Calculations on CuInSn intermetallic (space group #131) with MACE-MPA-0 (machine-learned potential) yield a wavenumber of the lowest-lying optical phonon at the Brillouin zone centre (negative if imaginary) of 48.97 cm⁻¹.
Calculations on a Ti$_{\mathrm{Zr}}$ center in ZrRuI$_6$ (zirconium ruthenium iodide) (space group #157) (substitution level 1/6) with SCAN+rVV10 (remark: doubtful: it includes the strain energy of another functional's geometry) yield a substitution energy of 0.99 eV.
With DFT (PBEsol), we obtain for a Sr$_{\mathrm{Ce}}$ center in Mg$_2$CeSi$_2$ (magnesium cerium silicide) (space group #123) (25% Sr doping) (remark: doubtful: the average over energy may be far from the value at the Fermi level itself, and can even change the other way) an electronic DOS in a window of about ±0.4 eV centered on the Fermi energy of 1.333 states/eV per atom.
Calculations on Ta$_4$Cr$_3$ intermetallic (space group #191) with r2SCAN meta-GGA yield an electronic DOS in a window of about ±0.4 eV centered on the Fermi energy of 0.762 states/eV per atom.
With HSE06 hybrid DFT, we obtain for LuPO4 (space group I41/a) a formation enthalpy of -3.06 eV atom⁻¹. In the lab, LuPO4 (I41/amd) shows a formation enthalpy of -1956 kJ/mol (powder, 298.15 K, oxide-melt solution calorimetry).
With DFT (PBEsol), we obtain for Cd$_3$Zn$_2$Se$_2$Te$_3$ (space group #160) a B$_0$ of 49 GPa.
With vdW-DF-C09, we obtain for strontium diphosphate (110) (space group #12) (5.7-Å-thick slab) an electron affinity of 1.06 eV.
Calculations on U$_2$MoWB$_8$ (uranium molybdenum tungsten boride) (space group #38) with DFT-LDA yield an electronic DOS in a window of about ±0.4 eV centered on the Fermi energy of 0.800 states/eV per atom.
With r2SCAN meta-GGA, we obtain for the (001) facet of Nb$_5$GaSn$_2$ intermetallic (space group #15) (11.5-Å-thick slab) an electronic DOS in a window of about ±0.2 eV centered on the Fermi energy of 0.658 states/eV per atom.
With r2SCAN meta-GGA, we obtain for half-Heusler LiGaSi (110) (4.1-Å-thick slab) a work function φ of 3.36 eV.
Calculations on the (101) facet of KTlSe$_2$ (potassium thallium selenide) (space group #140) (13.2-Å-thick slab) with WC yield a calculated smallest direct gap of 1.270 eV.
With HLE16, we obtain for an In$_{\mathrm{Cu}}$ center in chalcopyrite copper gallium ditelluride (substitution level 1/8) a calculated largest gap near E$_F$ of 0.587 eV and a calculated HOMO-LUMO gap of 0.000 eV. Experiment gives undoped CuGaTe2 (I-42d) a band gap of 1.24 eV (at about 300 K).
Calculations on MoSn3S4Te4 (space group Cm) with r²SCAN+SOC yield an electronic DOS in a window of about ±0.4 eV centered on the Fermi energy of 0.464 states/eV per atom.
Calculations on a Mn$_{\mathrm{Ni}}$ center (next to 8 Fe and 4 Ni) in Fe$_3$PtNi$_3$ intermetallic (space group #107) (substitution level 1/15) with GAM yield an electronic DOS in a window of about ±0.4 eV centered on the Fermi energy of 1.014 states/eV per atom, a degree of spin polarisation around E$_F$ of -65.91 %, a total spin magnetic moment of the cell of 56.58 Bohr magnetons and a maximum site-projected spin moment of 3.283 Bohr magnetons.
With SOGGA, we obtain for Ti$_2$Nb$_2$CN$_3$ (110) (space group #123) (10.8-Å-thick slab) a work function φ of 3.13 eV.
With r2SCAN meta-GGA, we obtain for Zr$_6$IrTeSe (space group #190) a formation enthalpy of -0.84 eV atom⁻¹.
Calculations on Zn$_3$S$_2$Se (11$\bar{2}$0) (space group #156) (3.9-Å-thick slab) with HSE06@PBE yield a calculated band gap of 3.83 eV.
Calculations on AgCuAl intermetallic (space group #11) with EAM (force field) yield a G$_{VRH}$ of 29.77 GPa, a Young's modulus E in the Hill approximation of 81.96 GPa, a Poisson's ratio (Hill) of 0.377, a longitudinal wave velocity of the polycrystalline aggregate of 4.611 km s⁻¹, a transverse wave speed c$_T$ in a polycrystalline solid of 2.050 km s⁻¹ and a Debye temperature derived from elastic moduli of 276.2 K.
Calculations on a Ge$_{\mathrm{Cu}}$ center in copper(II) metasilicate (space group #51) (substitution level 1/6) with r²SCAN+D3(BJ) (remark: not the ground state) yield a unit-cell edge length a of 9.629 Å, a lattice parameter b of 2.824 Å, a unit cell dimension c of 4.671 Å, a ⟨d$_{NN}$⟩ (dopant site, 4-fold coordination) of 2.064 Å and a ΔV$_{atom}$/V$_{atom}$ of 10.71 %.
With HSE06 hybrid DFT, we obtain for the (11$\bar{2}$0) facet of V$_6$Mo intermetallic (space group #148) (5.6-Å-thick slab) a calculated band gap of 0.00 eV.
Calculations on the (010) facet of LaYO$_4$ (lanthanum yttrium oxide) (space group #8) (7.9-Å-thick slab) with HSE06 hybrid DFT yield a calculated band gap of 3.96 eV.
With DFT (PBEsol), we obtain for the (100) surface of CdSnWO6 (space group P42nm) (4.8 Å film) an E$_{surf}$ of 0.81 J m-2.
With optB88-vdW, we obtain for a neutral Vac$_{\mathrm{Pt}}$ center in cooperite (platinum monosulfide) (Pt-rich chemical potentials, 32 atoms per supercell, biaxial ε$_∥$ = +1.5% in (001)) (remark: doubtful: it includes the strain energy of another functional's geometry) an energy of formation of 2.05 eV.
Calculations on a neutral Vac$_{\mathrm{Al}}$ center (next to 4 P) in Ga$_3$Al$_3$P$_4$As$_2$ (space group #115) (24-atom supercell, elemental reference states) with PET-OMat-S+D3(BJ) (machine-learned potential) yield an energy of formation of 4.82 eV.
Calculations on CsNdS$_2$ (cesium neodymium sulfide) (space group #166) with DFT (PBEsol) yield an electronic DOS in a window of about ±0.2 eV centered on the Fermi energy of 1.543 states/eV per atom, a mean Fermi velocity ⟨v$_F$⟩ of 0.661 10⁵ m/s, a degree of spin polarisation around E$_F$ of 100 % and a maximum site-projected spin moment of 2.909 Bohr magnetons.
With DFT (PBEsol), we obtain for K$_2$YO$_6$I (space group #225) an average volume per atom of 13.9 Å³/atom.
With mBEEF, we obtain for a sheet of TeAsCl (space group #186) (1 ML) a hole effective mass (harmonic mean over directions) of 0.905 m_e.
With SCAN, we obtain for Al$_2$GeO$_5$ (001) (space group #63) (4.7-Å-thick slab) (remark: doubtful: it includes the strain energy of another functional's geometry) an E$_{surf}$ of 1.94 J m-2.
Calculations on Ti$_5$Ru$_4$Rh intermetallic (space group #123) with DFT (PBEsol) (remark: without LO-TO splitting) yield a highest-frequency Γ mode without LO–TO splitting of 361 cm⁻¹.
Calculations on a Cu$_{\mathrm{Ag}}$ center in La$_3$Ag$_2$Al$_7$ intermetallic (space group #166) (substitution level 1/8) with r²SCAN+rVV10 yield an electronic DOS in a window of about ±0.4 eV centered on the Fermi energy of 0.377 states/eV per atom.
With vdW-DF-cx, we obtain for TiVCl6 (space group C2/m) a maximum site-projected spin moment of 2.313 Bohr magnetons.
With rev-vdW-DF2, we obtain for a sheet of CuC$_4$NH$_3$I (space group #2) (1 ML) a calculated band gap of 0.64 eV. As measured, bulk CuC4NH3I (P-1) has a band gap of 2.28 eV (powder, diffuse reflectance).